compound	space group	system	functional	average volume per atom [Å³ per atom]	experiment
PbZrO₃	P4mm, No. 99	+0.75% (100) biaxial strain	CHGNet 0.3.0 (machine-learned potential)	15.5	unstrained PbZrO3 (Pbam): volume 14.25 Å³/atom (300 K, diffraction)
ordered MgSe₀.₂₅Te₀.₇₅	P4mm, No. 99	-	LDA	27.1	-